First-principles data

Calculations on Cs₂LaTa₂O₈ [P4/mmm, No. 123] (-1.6% uniaxial strain along [100]) with DFT-PBE (remark: doubtful: the average over energy may be far from the value at the Fermi level itself, and can even change the other way) yield a density of states within about 0.4 eV of the Fermi level of 0.379 states/eV per atom.

With TPSS, we obtain for CuInSnO4 [Pmc21] (at 7.5 GPa) a density of states within about 0.4 eV of the Fermi level of 0.183 states/eV per atom.

With DFT-PBE, we obtain for Ru4Ir3 [P3m1] (at 6 GPa) a density of states within about 0.4 eV of the Fermi level of 0.854 states/eV per atom.

With r2SCAN+rVV10, we obtain for WS₃ (tungsten trisulphide) [P6/mmm, No. 191] a density of states within about 0.4 eV of the Fermi level of 0.500 states/eV per atom.

Calculations on Zr3CN2 [P-3m1] with TPSS yield a density of states within about 0.4 eV of the Fermi level of 0.294 states/eV per atom.

In experiments on unstrained NbFe6Ge6 (P6/mmm), the ordered moment is 2.05 μB (for Fe, 2 K, powder neutron diffraction). With DFT-PBE, we obtain for NbFe₆Ge₆ [P6/mmm, No. 191] (+3% shear strain between [1-100] and [0001]) a density of states within about 0.4 eV of the Fermi level of 0.867 states/eV per atom, a spin polarisation near the Fermi level of -23.68 %, a largest spin moment on one atom of 1.984 μB, an energy relative to the unstrained cell of 2.747 meV/atom and a shear stress of 2.147 GPa.

With GFN1-xTB (tight binding), we obtain for Ti₃O [P312, No. 149] (-1% biaxial strain in the (0001) plane) a density of states within about 0.4 eV of the Fermi level of 2.566 states/eV per atom.

With DFT (r2SCAN), we obtain for W2MoS6O3 [Cmmm] (at 3 GPa) a density of states within about 0.4 eV of the Fermi level of 0.247 states/eV per atom.

With DFT-PBE, we obtain for HfMoTi2O8 [P2] a density of states within about 0.4 eV of the Fermi level of 0.315 states/eV per atom and a largest spin moment on one atom of 0.841 μB.

With DFT-PBE, we obtain for RuCo₅Cu [P6̄m2, No. 187] (+3.6% shear strain between [0001] and [1-100]) a density of states within about 0.4 eV of the Fermi level of 1.076 states/eV per atom, a spin polarisation near the Fermi level of -37.53 %, a largest spin moment on one atom of 1.655 μB, an energy relative to the unstrained cell of 3.473 meV/atom and a shear stress of 2.623 GPa.

Calculations on Hf3NbO8 [Amm2] with DFT-PBEsol yield a density of states within about 0.4 eV of the Fermi level of 0.308 states/eV per atom.

Calculations on siegenite (CoNi₂S₄) (at 4 GPa) with DFT-PBE yield a density of states within about 0.4 eV of the Fermi level of 0.476 states/eV per atom.